DFT results

| Formula | Space group | System | Functional | Remark | Computed band gap Eg [eV] | observed |
|---|---|---|---|---|---|---|
| L12 Fe₃Ge | - | +3% biaxial strain in the (001) plane | PBEsol+DMFT | - | 0.00 | - |
| Mo2AlC MAX phase | P63/mmc | - | PBEsol | - | 0.00 | - |
| Ba₂BiNbO₆ | #146 | - | B1WC | - | 4.01 | Ba2BiNbO6 (double perovskite, R-3): band gap = 2.8 eV (film, 300 K, UV-vis-NIR absorption) |
| CsRbLi2Br4 | Imm2 | - | r2SCAN | - | 4.96 | - |
| CaMgCo2Si2 | P-3m1 | - | SCAN+rVV10 | - | 0.00 | - |
| FeSi2C6P6 | P-31m | - | r²SCAN+rVV10 | - | 0.00 | - |
| YPt₂Pb | #194 | - | HSE06 | - | 0.00 | - |
| La₂P | #139 | -2.25% biaxial strain in the (001) plane, other dimensions held | LDA | - | 0.00 | - |
| BaAgAl₆ | #123 | on the lattice of BaAgZn6 | HSE06 | - | 0.00 | - |
| α-PbF2 | Pnma | - | HSE06 | - | 5.69 | PbF2 (phase not stated): band gap = 5.8 eV (300 K) |
| Ru₄CoIr₇ | #5 | -3.6% uniaxial strain along [010] | PBEsol | - | 0.00 | - |
| K2CdTiO4 | I-4 | +3.38% shear strain between [001] and [110] | GW (G0W0@r²SCAN) | - | 4.65 | - |
| Mn₅B₆ | #65 | spins ferromagnetic | HSE06 | - | 0.00 | - |
| Tl₂SnF₆ | #225 | - | WC | - | 4.33 | - |
| Zn4NiMnGa2 | P4/mmm | - | PBEsol | not the ground state | 0.00 | - |
| FeCo₃N | #221 | - | HSE06 | - | 0.00 | - |
| ordered Ag₂GeS₂Te₀.₅Se₀.₅ | #8 | +2% biaxial strain in the (001) plane, other dimensions held | GW (G0W0@r²SCAN) | - | 1.25 | - |
| α-Sr₂VO₄ | #139 | -1.5% biaxial strain in the (100) plane | LDA | - | 0.00 | Sr2VO4 (I4/mmm): band gap = 0.2 eV (film, optical conductivity) |
| BaSrAl2F10 | C2 | - | HSE06 | - | 9.11 | - |
| ordered Hf₀.₅Zr₀.₅ZnGa₂ | #139 | +0.5% biaxial strain in the (110) plane | BLYP | - | 0.00 | - |
| alpha-SnO | P4/nmm | +3.6% shear strain between [001] and [110] | HISS | - | 0.47 | unstrained SnO (P4/nmm): band gap = 0.7 eV |
| Fe3PtNi4 | C2/m | -1.5% biaxial strain in the (010) plane | HSE06 | - | 0.00 | - |
| TlCdCrBr₆ | #149 | - | PBEsol | - | 1.32 | - |
| rhombohedral BaBiO3 | R-3 | +3.6% shear strain between [0001] and [11-20] | PBEsol | doubtful: the cells may differ in a second way, such as a distortion that only some of them made, so their differences needn't come from the stated change | 0.00 | - |